DFT results

DFT (r2SCAN) run on 1T-NiTe2 (space group P-3m1, No. 164) finished: a-axis lattice constant = 3.862 angstrom, unit cell dimension c = 5.433 angstrom [observed: a = 3.869, c = 5.308 Å (melonite, cadmium iodide type)]
vdW-DF-cx run on tantalum germanide Ta5Ge3 (space group I4/mcm, No. 140) finished: E_form = -0.42 eV per atom
r²SCAN+U, Reuss's bound at 300 K run on spinel ZnFe2O4 finished: compression modulus = 178 GPa [observed: bulk modulus = 166 GPa (normal spinel, powder)]
rev-vdW-DF2 run on rubidium iron molybdenum oxide RbFeMo2O8 (space group P-3m1, No. 164) (remark: in its own antiferromagnetic order) finished: magnetization M = 0.00 Bohr magnetons per atom
an optimally tuned hybrid with spin-orbit coupling run on cesium copper iodide CsCu2I3 (space group Cmcm, No. 63), geometry from r2SCAN plus rVV10 nonlocal correlation finished: computed lowest direct bandgap = 4.47 eV
r²SCAN0 run on orthorhombic SiS2 (space group Ibam) finished: computed Eg = 5.02 eV
DFT-PBE run on lithium zinc phosphide LiZnP (space group F-43m, No. 216) finished: a-axis lattice constant = 5.753 angstrom [observed: a = 5.756 Å (powder)]
DFT-PBE run on huntite-type GdFe3(BO3)4 finished: m_spin(Gd) = 6.82 μ_B, m_spin(Fe) = 3.79 μ_B
vdW-DF-cx run on PrFe4P12 (space group Im-3) (remark: 4f moments left out) finished: m_spin(Fe) = 0.00 μ_B
HSEsol run on barium bismuth indium selenide Ba2BiInSe5 (space group Cmc2_1, No. 36) finished: E_form = -1.39 eV per atom
revPBE run on 1:2 ordered perovskite Ba3MgTa2O9 finished: optical dielectric constant = 4.51
PBE+D3 run on potassium silicide K4Si23 (space group Pm-3n, No. 223) finished: a-axis lattice constant = 10.232 angstrom [observed: a = 10.3 Å (diffraction)]
hybrid DFT (HSE06) run on perovskite BaZrS3 finished: a-axis lattice constant = 7.119 angstrom, b = 9.988 angstrom, unit cell dimension c = 7.006 angstrom [observed: a = 7.053, b = 9.973 Å (orthorhombic distorted perovskite (GdFeO3 type), powder, Pnma setting, X-ray diffraction, on the paper's own axes)]
r²SCAN+D3 run on zinc-blende BP (space group F-43m) finished: static dielectric constant = 8.8 [observed: static permittivity = 11]
vdW-DF3-opt2 run on LiOH (space group P4/nmm, No. 129) finished: a-axis lattice constant = 3.518 angstrom, unit cell dimension c = 4.273 angstrom [observed: a = 3.55, c = 4.35 Å (tetragonal)]
r²SCAN0 run on iron oxide Fe4O5 (space group Cmcm, No. 63) finished: computed Eg = 0.00 eV